BaY2ZnO5 (Pnma) by HSE -> high-frequency dielectric constant ε∞ 3.97, refractive index 1.99, birefringence Δn 0.018, normal-incidence reflectivity from ε∞ 0.110, clamped-ion polarisability 14.8 Å³ per formula unit
C16H16CdN6O8 (P-1) by HSE -> high-frequency dielectric constant ε∞ 2.83, refractive index 1.68, birefringence Δn 0.252, normal-incidence reflectivity from ε∞ 0.065, clamped-ion polarisability 38.8 Å³ per formula unit
Y2CaGe4O12 (Cmme) by HSE -> high-frequency dielectric constant ε∞ 3.15, refractive index 1.78, birefringence Δn 0.012, normal-incidence reflectivity from ε∞ 0.078, clamped-ion polarisability 25.4 Å³ per formula unit
SnCu2BaTe4 (I222) by HSE -> high-frequency dielectric constant ε∞ 8.22, refractive index 2.87, birefringence Δn 0.368, normal-incidence reflectivity from ε∞ 0.233, clamped-ion polarisability 43.8 Å³ per formula unit
RuTaAs (F-43m) by HSE -> high-frequency dielectric constant ε∞ 16.4, refractive index 4.05, birefringence Δn 0.000, normal-incidence reflectivity from ε∞ 0.365, clamped-ion polarisability 10.4 Å³ per formula unit
Bi4Ge3O12 (I-43d) by HSE -> high-frequency dielectric constant ε∞ 3.97, refractive index 1.99, birefringence Δn 0.000, normal-incidence reflectivity from ε∞ 0.110, clamped-ion polarisability 34.8 Å³ per formula unit [measured: electronic permittivity = 4.33 (at room temperature, by infrared reflectivity, on a single crystal), refractive index = 2.15 (quoted scintillator value)]
Bi5LaO9 (Cm) by r²SCAN (remark: has imaginary modes) -> high-frequency dielectric constant ε∞ 5.66, refractive index 2.38, birefringence Δn 0.094, normal-incidence reflectivity from ε∞ 0.167, clamped-ion polarisability 37.2 Å³ per formula unit, maximum polar LO phonon wavenumber 643 cm^-1
MnHfS3O12 (R3c) by r2SCAN+U and HSE06 -> high-frequency dielectric constant ε∞ 2.46, ε_ion 4.55, refractive index 1.57, birefringence Δn 0.002, normal-incidence reflectivity from ε∞ 0.049, clamped-ion polarisability 20.2 Å³ per formula unit